## Hf1 Mo1 P2 [Imm2]
LDA results
density of states N(E) averaged over approximately E$_F$ ± 0.2 eV: 0.209 states/eV per atom
mean magnitude of the group velocity on the Fermi surface: 2.933 10⁵ m/s

## Pb1 S1 Se1 Sn1 [R3m], (11-20) surface, 8.5 Å thick
r2SCAN results
remark: doubtful: it includes the strain energy of another functional's geometry
surface formation energy: 0.21 J m⁻²

## Al3 La1 Mg2 [P6/mmm], Au$_{\mathrm{Mg}}$ defect, site fraction 1/12
PET-OMat-S (machine-learned potential) results
substitutional energy: -1.36 eV

## B20 CoSi, (001) surface, 8.8 Å thick
WC results
vacuum work function: 4.47 eV
observed: CoSi (P213): work function 4.87 eV (polycrystal)

## rubidium tetrafluoroborate [Cmcm], Zn-for-B substitution, 1 out of 6
PBE+D3 results
remark: doubtful: it includes the strain energy of another functional's geometry
substitutional energy: 5.83 eV

## 1H-CaAlSi [P-6m2]
r2SCAN results
density of states N(E) averaged over approximately E$_F$ ± 0.2 eV: 0.305 states/eV per atom
mean magnitude of the group velocity on the Fermi surface: 7.098 10⁵ m/s

## wurtzite LiBr [P63mc], (10-10) surface, 10.7 Å film
PBEsol results
surface formation energy: 0.19 J m⁻²

## Na2 O3 Si1 [Cmc2$_1$]
MACE-MPA-0 (machine-learned potential) results
mean atomic volume: 13.4 Å3/atom
observed: volume 12.58 Å³/atom (diffraction)

## Tl2TiF6 [P-3m1], (11-20) surface, 11.8 Å film
HSE03 results
ionisation energy: 8.31 eV

## Ga3NAs2 [P3m1], (11-20) surface, 7.5 Å film
PBEsol results
ionisation energy: 5.16 eV

## WMoSTe3 [P3m1], Bi substituting for Mo, 1 in 4
LDA results
net spin magnetic moment per cell: 0.985 μ_B
largest atomic spin magnetic moment: 0.104 μ_B

## ScBiSSeTe, neutral Te-on-S antisite (next to 2 Bi and 4 Sc) in a sheet, 20-atom cell
PBE results
remark: doubtful
ionisation energy: 5.50 eV

## Au1 K1 S1 [Cmcm]
HSE06@PBE results
computed band gap E$_g$: 2.96 eV

## Ir1 Si1 Ti1 [Pnma], Si$_{\mathrm{Ti}}^{0}$ defect, 24-atom host supercell
PBE results
remark: doubtful: the average over energy may be far from the value at the Fermi level itself, and can even change the other way
density of states N(E) averaged over approximately E$_F$ ± 0.4 eV: 0.632 states/eV per atom

## Co1 Rh1 [Pmmn]
r2SCAN results
computed band gap E$_g$: 0.00 eV

## AuCuFe2Bi2, (001) film, about 8 Å thick, with Sb for the outermost Bi
PBEsol results
density of states N(E) averaged over approximately E$_F$ ± 0.2 eV: 1.169 states/eV per atom
spin polarisation near the Fermi level: -74.36 %
largest atomic spin magnetic moment: 2.779 μ_B

## CdZnS2 [R3m], (11-20) surface, 4.0 Å film
PBEsol+D3(BJ) results
ionisation energy: 6.13 eV

## Ge1 Hf1 O4 [I-4m2], (100) surface, 7.7 Å thick
WC results
ionisation energy: 6.68 eV

## Ca3Cu2O4Cl2 [I4/mmm], (101) surface, 3.8 Å film
LDA results
density of states N(E) averaged over approximately E$_F$ ± 0.2 eV: 0.309 states/eV per atom

## ordered AlAs$_{0.5}$Sb$_{0.5}$ [R3m], (11-20) surface, 8.4 Å thick
r2SCAN+rVV10 results
remark: doubtful: it includes the strain energy of another functional's geometry
surface formation energy: 0.77 J m⁻²

## La3 O6 Y1 [Cm], Y$_{\mathrm{La}}^{0}$ defect (site 2 of 3), 30-atom host supercell
LDA results
average outward displacement of the defect's nearest neighbors: -0.087 Å
largest host-atom relaxation distance: 0.130 Å

## Al1 As6 Ga1 In4 [Cm]
r2SCAN+D3(BJ)-ATM results
mean atomic volume: 26.1 Å3/atom

## Ga2 In1 Sb3 [Cm], Va$_{\mathrm{Ga}}^{0}$ defect, vs. pure elements, 30 atoms/cell
PET-OMat-S (machine-learned potential) results
E$_{form}$: 1.88 eV

## LiAgCO3 [P21]
SevenNet-0 (machine-learned potential) results
θ$_D$^el: 268.1 K

## As2 Ga3 P1 [Imm2], (010) surface, 17.8 Å thick
rVV10 results
remark: doubtful: it includes the strain energy of another functional's geometry
surface formation energy: 0.74 J m⁻²

## Mo1 Ni1, (001) slab, t$_{film}$ ≈ 11 Å, surface ∥ parent {001}_tet, W replacing the outermost Mo
PBE results
density of states N(E) averaged over approximately E$_F$ ± 0.2 eV: 1.417 states/eV per atom
spin polarisation near the Fermi level: 3.73 %
largest atomic spin magnetic moment: 0.307 μ_B

## Nb1 W1 [Cmmm], (010) surface, 11.3 Å thick
PBEsol results
vacuum work function: 4.69 eV

## PtO2 [P63mc]
LDA results
computed smallest valence-to-conduction band gap at the same k-point: 1.797 eV

## W [Im-3m], (111) surface, 3.6 Å film
PBE results
density of states N(E) averaged over approximately E$_F$ ± 0.2 eV: 1.648 states/eV per atom

## Ga3AlP4 [P-4m2], Sb substituting for P (next to 4 Ga), 1 in 16
r2SCAN+D3(BJ) results
substitutional energy: 1.15 eV

## Ge1 Sb2 Se2 Te2 [R3m], atomically thin sheet, 2-layer slab
r2SCAN results
remark: doubtful
vacuum work function: 3.84 eV

## Ti1 W2 [Cmmm]
rev-vdW-DF2 results
remark: doubtful: it includes the strain energy of another functional's geometry
formation energy: -0.03 eV atom⁻¹